We ran r2SCAN+rVV10 on Hg₃Se₂S (space group C2) and found that its ΔHf is -0.2 eV atom⁻¹. When Ga2GeTe4 (space group I4) is calculated with r2SCAN+rVV10, the cell volume per atom is 30 Å^3/atom. When MgNiO₂ (space group R3̄m) (temperature: 300) is calculated with Boltzmann equation in the hybrid HSE06 (remark: without scattering by spins), the average lattice thermal conductivity at 300 K from the Boltzmann transport equation (HSE06) is 24.56 W/m-K, the κL along the lowest-κ direction at 300 K (HSE06, BTE) is 21.54 W/m-K and the κL,max/κL,min at 300 K (HSE06, BTE) is 1.21. We ran r²SCAN on Cs2CuVTe3S (space group Pca21) and found that its net magnetization is 0.0 Bohr magnetons per atom. When Zn₂Ga₃RhO₈ (space group R3̄m) (carriers: electrons) is calculated with a thermal average over PBEsol's bands (fitted to HSE06's), the electron conductivity effective mass (HSE06) is 0.313 m0. When YBi7Au8O24 (space group Pm) is calculated with r²SCAN, the net magnetization is 0.0 Bohr magnetons per atom. When La4O4S3 (space group Amm2) is calculated with r²SCAN, the largest principal value of the r2SCAN BTE lattice thermal conductivity tensor at 300 K is 7.74 W/m-K. We ran anisotropic Eliashberg theory in r2SCAN on CaAl3 (space group P63/mmc) (spin-orbit: if heavy) and found that its anisotropic Migdal–Eliashberg critical temperature Tc (r²SCAN, SOC-corrected where applicable) is 1.8 K. We ran r2SCAN+U on Lu₂BiGa₃Mo₂O₁₂ (space group I4₁/acd) (temperature: 300) (remark: without scattering by spins) and found that its maximum directional κL at 300 K from the r2SCAN+U phonon Boltzmann transport equation is 3.51 W/m-K, its r2SCAN+U BTE mean phonon thermal conductivity at 300 K neglecting phonon-isotope scattering is 3.35 W/m-K, its κph,a (300 K, r2SCAN+U BTE) is 3.27 W/m-K, its lattice thermal conductivity along the b axis at 300 K (BTE, r2SCAN+U) is 3.27 W/m-K and its lattice thermal conductivity along the c axis at 300 K (BTE, r2SCAN+U) is 3.51 W/m-K. When PbHfB₂O₆ (space group R3̄) (temperature: 300) is calculated with Boltzmann equation in PET-MAD, on a structure that the potential relaxed and DFT didn't, the relative coherence contribution to the lattice thermal conductivity at 300 K (BTE, machine-learned potential) is 12.23 %, the four-phonon scattering fraction for heat-carrying phonons at 300 K (BTE, MLIP) is 14.9 %, the phonon mean free path at 50% cumulative lattice thermal conductivity at 300 K (BTE, machine-learning potential) is 5.7 nm, the κL along a at 300 K (MLIP, BTE) is 2.58 W/m-K, the b-axis lattice thermal conductivity at 300 K (machine-learned interatomic potential, phonon BTE) is 2.58 W/m-K and the c-axis phonon thermal conductivity κph at T = 300 K (Boltzmann transport equation, MLFF) is 2.08 W/m-K. When CdZnMo₂N₄ (space group P3̄m1) is calculated with r²SCAN, the bulk modulus B is 250 GPa. Measurements on MnSb2S4 (Pnma) find a volume of 22.45 Å³/atom (diffraction). We ran r2SCAN+rVV10 on monoclinic MnSb₂S₄ (space group C2/m) and found that its cell volume per atom is 23 Å^3/atom. When cubic strontium molybdate(IV) (space group Pm3̄m) is calculated with r²SCAN, the transparency bandwidth above the lowest plasmon energy is 1.42 eV, the chroma in the L*a*b* color space is 54, the color coordinate L* is 81, the a* (+ red, − green) is -10, the CIELAB yellow-blue coordinate b* is 53 and the minimum plasma energy over polarizations is 2.03 eV. We ran r²SCAN on Hg₃CrO₆ (space group P3₁21) and found that its density ρ is 8.27 g cm⁻³, its signed distance to the hull of all other phases (positive above) is -35 meV atom⁻¹ and its atomization energy per atom is 3.18 eV atom⁻¹. When Pb₂MoO₄ (space group P2₁/c) is calculated with r2SCAN+U, the shear modulus is 30 GPa and the Young's modulus is 76 GPa. When AgBiTi₂O₆ (space group R3) is calculated with r²SCAN, the density ρ is 7.07 g cm⁻³, the signed distance to the hull of all other phases (positive above) is 52 meV atom⁻¹ and the atomization energy per atom is 5.47 eV atom⁻¹. We ran G0W0@r2SCAN on LuHfC₂ (space group R3̄m) and found that its G0W0 electron lifetime at 2 eV is 9.1 fs, its hot-electron inelastic mean free path at 2 eV calculated with G0W0 is 8.5 nm, its hot-electron inelastic mean free path at 5 eV calculated with G0W0 is 2.5 nm, its G0W0 quasiparticle lifetime of holes 2 eV below the Fermi level is 2.6 fs and its G0W0 hole inelastic mean free path at 2 eV is 0.7 nm. When ZnBeS2 (space group I-42d) (temperature: 300) is calculated with HSE06, the highest principal lattice thermal conductivity at 300 K from the Peierls–Boltzmann equation with the HSE06 hybrid functional is 21.32 W/m-K, the direction-averaged LTC in the isotopically pure limit at 300 K (phonon BTE at the HSE06 level) is 22.25 W/m-K, the four-phonon scattering fraction for heat-carrying phonons at 300 K (BTE, HSE06) is 7.0 %, the phonon mean free path at 50% cumulative lattice thermal conductivity at 300 K (BTE, HSE06) is 246.4 nm, the lattice thermal conductivity κa at 300 K (Boltzmann transport, HSE06 hybrid functional) is 21.32 W/m-K and the κph,b (300 K, HSE06 BTE) is 21.32 W/m-K. We ran r2SCAN+rVV10 on MgIn₂As₂Se₂S₂ (space group P3̄m1) and found that its bulk modulus B is 34 GPa. When a HfCuSi(210) slab (space group Pnma) is calculated with r²SCAN, the vacuum work function is 4.3 eV. When Dy₄MgRu (space group F4̄3m) is calculated with r²SCAN, the shear modulus is 25 GPa and the Young's modulus is 65 GPa. We ran r2SCAN+U on nickel dioxide (NiO₂) (space group Fd3̄m) and found that its density ρ is 5.02 g cm⁻³ and its signed distance to the hull of all other phases (positive above) is 150 meV atom⁻¹. When the (010) facet of difluorochloronium tetrafluoroborate ((ClF₂)(BF₄)) (space group Amm2) is calculated with r2SCAN+rVV10, the ionization energy is 9.9 eV. We ran r2SCAN+U on WMo2O6 (space group Pbcn) and found that its ΔHf is -2.1 eV atom⁻¹.